{"formula": "Ba2IrZnN", "sg": "P4/mmm", "xc": "hybrid DFT (HSE06)", "density of states within about 0.4 eV of the Fermi level [states/eV per atom]": 0.400}
{"formula": "BiCaMg (100)", "sg": "I4/mmm, no. 139", "case": "9.0 Å film", "xc": "DFT (LDA)", "work function [eV]": 3.31}
{"formula": "AuLaYZn (110)", "sg": "P4mm, no. 99", "case": "5.1 Å film", "xc": "vdW-DF-C09", "remark": "doubtful", "density of states within about 0.2 eV of the Fermi level [states/eV per atom]": 1.245}
{"formula": "Cr₂Nb₂Ti₂V", "sg": "C2/m, no. 12", "xc": "mBEEF", "remark": "doubtful: it includes the strain energy of another functional's geometry", "energy of formation [eV/atom]": 0.18}
{"formula": "orthorhombic CaHfO₃", "sg": "Pnma, no. 62", "case": "F-for-O substitution (F(O)) (next to 2 Ca and 2 Hf), 1 in 24", "xc": "DFT (r2SCAN)", "lattice constant a [Å]": 5.731, "lattice constant b [Å]": 8.011, "lattice constant c [Å]": 5.564, "mean distance from the doped site to its 4 nearest neighbours [Å]": 2.345, "change in volume per atom [%]": 0.645}
{"formula": "BaSr2Nb2O8", "sg": "R3m", "xc": "DFT (r2SCAN)", "remark": "doubtful: the cell and its end members may not have kept one structure", "energy of mixing from Ba3Nb2O8 and Sr3Nb2O8 in the R-3m structure [meV/atom]": 17.54}
{"formula": "Al₅Co₄Pt (110)", "sg": "P4/mmm, no. 123", "case": "5.9 Å film", "xc": "DFT (PBEsol)", "density of states within about 0.2 eV of the Fermi level [states/eV per atom]": 0.751, "spin polarisation near the Fermi level [%]": -9.02, "largest spin moment on one atom [μB]": 0.559}
{"formula": "CaIrO₃", "sg": "P6₃22, no. 182", "case": "Ga-for-Ir substitution (Ga(Ir)), 1 in 6", "xc": "DFT (r2SCAN)", "density of states within about 0.4 eV of the Fermi level [states/eV per atom]": 0.415}
{"formula": "Bi₂Se₂Te (100)", "sg": "Immm, no. 71", "case": "10.6 Å film", "xc": "DFT (PBEsol)", "theoretical band gap [eV]": 0.46, "experimental value": "bulk Bi2Se2Te (alloy, R-3m): band gap 0.25 eV (ARPES at 10-80 K)"}
{"formula": "Hf₂S₃Se", "case": "2D slab", "xc": "DFT (PBEsol)", "ionization energy [eV]": 5.92}
{"formula": "LaN₂OTa (010)", "sg": "P2₁/m, no. 11", "case": "7.8 Å film", "xc": "r2SCAN+D3(BJ)-ATM", "surface energy [J/m2]": 1.16}
{"formula": "Ge₁₃SiSn₂", "sg": "Cm, no. 8", "case": "neutral native Sn interstitial (Snᵢ), 32-atom cell, from the pure elements", "xc": "SOGGA", "remark": "doubtful: it includes the strain energy of another functional's geometry", "defect formation energy [eV]": 2.61}
{"formula": "Ba₂IP", "sg": "R-3m, no. 166", "xc": "hybrid DFT (HSE06)", "mean electron mass [m_e]": 0.47}
{"formula": "MoP", "sg": "P3m1, no. 156", "case": "Y-for-Mo substitution (Y(Mo)), 1 in 18", "xc": "N12", "density of states within about 0.4 eV of the Fermi level [states/eV per atom]": 0.446}
{"formula": "PdCu3", "sg": "I4/mmm", "xc": "HISS+SOC", "density of states within about 0.2 eV of the Fermi level [states/eV per atom]": 0.207, "mean Fermi velocity [10⁵ m/s]": 12.28}
{"formula": "Au₄BiPd₃", "sg": "I4/mmm, no. 139", "case": "neutral vacant Bi site (Va(Bi)), 32-atom cell, from the pure elements", "xc": "r2SCAN+SOC", "remark": "doubtful: it includes the strain energy of another functional's geometry", "defect formation energy [eV]": 0.87}